[r²SCAN] Zr2V3Si4 in P21/c, face: (1 0 0): area fraction of {100} facets in the Wulff shape = 14 %
[the study of adsorption in HSE06+D4 (starting from r2SCAN's structures)] samarium hafnium nitride SmHf₂N₃ in P3̄m1, No. 164, (101̄2) face: adsorption energy of hydrogen from HSE06 with the D4 dispersion correction = -0.66 eV, adsorption energy of nitrogen from HSE06 with the D4 dispersion correction = 0.28 eV, ΔE_H* − ΔE_N* at the HSE06-D4 level = -0.94 eV
[HSE06] As1 S2 in C2, No. 5: calculated minimum direct band gap = 2.83 eV, calculated energy gap including spin-orbit interaction = 2.47 eV
[r2SCAN+rVV10] calcium iron nickel carbide Ca₄FeNi₂C₅ in C2/m, No. 12: surface energy of the most stable facet and termination = 0.89 J m⁻²
[r²SCAN] zirconium aluminum carbide Zr₂Al₃C₄ in P6₃/mmc, No. 194, dilute P solute: solution energy of P on the C site = -0.42 eV, E_sol(P_C) at the solubility limit = 0.97 eV, volume change per P atom substituting for C = 11.6 Å3
[r2SCAN+rVV10] Ge1 Si1 Te3 in P1̄, No. 2: incompressibility = 12 GPa
[r²SCAN] Cu4 Ga3 Hg8 Rh1 S16 in I4̄, No. 82: shear modulus G = 22 GPa, Young modulus = 59 GPa
[r2SCAN+rVV10] Au(TeO3)Cl in P-1: magnetization M = 0.00 μ_B/atom
[r²SCAN] Sc-Au compound ScAu₂ in I4/mmm, No. 139: formation energy per atom = -0.87 eV atom⁻¹ [experimental value: formation enthalpy -0.8644 eV/atom (high-temperature direct synthesis calorimetry)]
[HSE06] calcium aluminum oxide CaAl₂O₄ in P2₁/m, No. 11: magnetization M = 0.00 μ_B/atom
[r²SCAN] platinum copper arsenide Pt₆Cu₅As in C2/m, No. 12: cell volume per atom = 14.0 Å³ per atom
[HSE06] MgSn(AsO4)2 in C2/m: calculated minimum direct band gap = 3.70 eV
[r2SCAN+rVV10] lithium hafnium selenide LiHf₄Se₈ in R3̄m, No. 166: shear modulus G = 26 GPa, Young modulus = 65 GPa
[HSE06] ZrV2O7 in Pa-3: formation energy per atom = -2.80 eV atom⁻¹
[RPBE] L11 PtCu in R-3m, (01-12) surface: ΔE_O (RPBE) = 1.252 eV, OOH adsorption energy using the revised PBE functional of Hammer, Hansen and Nørskov = 3.88 eV, E_ads(O) − E_ads(OOH) (RPBE) = -2.63 eV
[r2SCAN+rVV10] manganese aluminum germanide Mn₆AlGe in P4/mmm, No. 123: largest atomic magnetic moment = 3.59 μ_B, magnetic polarization J = 0.35 T, Fermi-level spin polarization magnitude = 73 %, lowest energy among non-FM spin configurations, referenced to FM = -175 meV per magnetic atom